First-principles data

At the DFT-PBE level, CdZnPt2F12 [P-1] shows a theoretical minimum direct energy gap of 1.994 eV.

According to DFT-PBEsol, PdCo [R$\bar{3}$m, no. 166] (-1.5% biaxial strain in the (0001) plane) (remark: not the ground state) has an average DOS within approximately ±0.4 eV of the Fermi level of 1.531 states/eV per atom, a highest spin magnetic moment among all atomic sites of 1.812 Bohr magnetons, an elastic strain energy of 7.684 meV atom⁻¹ and an average in-plane stress (tensile positive) of -6.563 GPa. Experiment gives unstrained Co0.5Pd0.5 (alloy, Fm-3m) an ordered moment of 1.97 μB (for Co, magnetic diffuse neutron scattering).

At the GW (G0W0 from PBE) level, ordered Sc$_{0.5}$Al$_{0.5}$N [R$\bar{3}$m, no. 166] shows a theoretical minimum direct energy gap of 3.886 eV.

At the DFT-PBEsol level, CdRh2O4 [Fd-3m] shows a formation energy from the elements of -0.88 eV atom⁻¹.

According to DFT-PBEsol, Ta$_2$NbC$_3$ [P$\bar{6}$m2, no. 187] (-3% uniaxial strain along [0001]) has a theoretical band-gap energy of 0.00 eV.

According to DFT (r2SCAN), BiOBr [Pnma, no. 62] (+2.25% biaxial strain in the (001) plane) has a unit-cell edge length a of 7.566 angstrom, a unit-cell edge length b of 4.001 angstrom, a c-axis length of 9.186 angstrom, a calculated density of 7.282 g/cm3, an avg. NN distance r$_{NN}$ of 2.451 angstrom and a shortest Bi–neighbor distance in the first coordination shell of 2.141 angstrom. Experiment gives unstrained BiOBr (tetragonal, P4/nmm) a density of 8.08 g/cm³ (298 K).

At the DFT-PBEsol level, BaGeCO [P3m1, no. 156] shows an average volume per atom of 20.0 Å3/atom.

At the DFT-PBEsol level, Ba$_2$ZnWO$_6$ [Fm$\bar{3}$m, no. 225] shows a lowest zone-center optical phonon frequency (negative if imaginary) of 102.1 cm⁻¹, a mean clamped-ion dielectric constant of 4.995, a long-wavelength refractive index n$_∞$ averaged over polarisation directions of 2.235 and an extraordinary minus ordinary refractive index of 0.000.

According to PET-MAD-S 1.6 (machine-learned potential), ZnSnSb$_2$ [I$\bar{4}$2d, no. 122] (+1.6% uniaxial strain along [001]) has an average volume per atom of 31.6 Å3/atom.

According to DFT-PBE, Rb$_5$CuSe$_3$ [P$\bar{6}$2m, no. 189] (+3% biaxial strain in the (11-20) plane, other dimensions held) (remark: without LO-TO splitting) has a top zone-centre optical mode of 163 cm⁻¹.

According to DFT-PBEsol, Zr$_3$Fe$_4$Sb$_2$ [P$\bar{6}$2m, no. 189] (+4.5% uniaxial strain along [11-20], other dimensions held) (remark: doubtful: the average over energy may be far from the value at the Fermi level itself, and can even change the other way) has an average DOS within approximately ±0.2 eV of the Fermi level of 0.839 states/eV per atom.

At the MACE-MPA-0 (machine-learned potential) level, SrCaS2 [R-3m] (remark: without LO-TO splitting) shows a top zone-centre optical mode of 242 cm⁻¹.

According to DFT (LDA), GaAl$_2$P$_3$ [P3m1, no. 156] (-0.8% biaxial strain in the (0001) plane) has an average electron effective mass of 0.33 m_e.

At the MACE-MPA-0 (machine-learned potential) level, Pt$_5$CoSi$_2$Ge [Pm, no. 6] shows an isotropic shear modulus μ (Hill approximation) of 43.68 GPa, a modulus of elasticity (Hill average) of 121.6 GPa, a Poisson's ratio ν$_H$ in the Hill approximation of 0.392, an aggregate compressional wave velocity V$_P$ of 4.086 km s⁻¹, a speed of sound (shear waves, polycrystal) of 1.720 km s⁻¹ and a Debye temperature from elastic constants of 237.3 K.

At the DFT-PBEsol level, Pt$_5$AgCu$_3$Al$_3$ [P2/m, no. 10] (-3% biaxial strain in the (100) plane) shows an average volume per atom of 13.4 Å3/atom.

According to DFT-PBE, CrSi [P213] (+3% biaxial strain in the (001) plane, other dimensions held) has a theoretical band-gap energy of 0.00 eV. In the lab, unstrained CrSi (P213) shows a band gap of 0 eV (metallic, no gap).

According to DFT-PBEsol, Cd2SSe [R-3m] (-1.6% biaxial strain in the (0001) plane) (remark: doubtful: the average over energy may be far from the value at the Fermi level itself, and can even change the other way) has an average DOS within approximately ±0.2 eV of the Fermi level of 0.133 states/eV per atom.

According to SevenNet-0 (machine-learned potential), Ti$_2$Nb$_3$C$_2$N$_3$ [Amm2, no. 38] (remark: without LO-TO splitting) has a top zone-centre optical mode of 575 cm⁻¹.

According to PET-OMat-S+D3(BJ) (machine-learned potential), ε-GaTe has a lowest zone-center optical phonon frequency (negative if imaginary) of 20.92 cm⁻¹.

According to DFT (r2SCAN), ordered Mg$_{0.5}$Zn$_{0.5}$O [R$\bar{3}$m, no. 166] has an energy difference ΔE with respect to the P$\bar{3}$m1 ordered configuration of -1.474 meV atom⁻¹.

At the DFT-PBE level, SrRuSe$_3$ [Pm$\bar{3}$m, no. 221] shows an average DOS within approximately ±0.2 eV of the Fermi level of 1.863 states/eV per atom.

At the DFT-PBEsol level, NbS$_2$ [I4$_1$/amd, no. 141] shows an average volume per atom of 18.5 Å3/atom.

At the DFT-PBEsol level, TmSb [Fm$\bar{3}$m, no. 225] (remark: doubtful: the run may have ended in a false, metastable or unconverged electronic or spin state) shows a net magnetization of 0.77 Bohr magnetons per atom.

At the DFT (LDA) level, t-HfO$_2$ shows a formation energy from the elements of -3.98 eV atom⁻¹. Experiment gives HfO2 (phase not stated) a formation enthalpy of -3.919 eV/atom (298 K).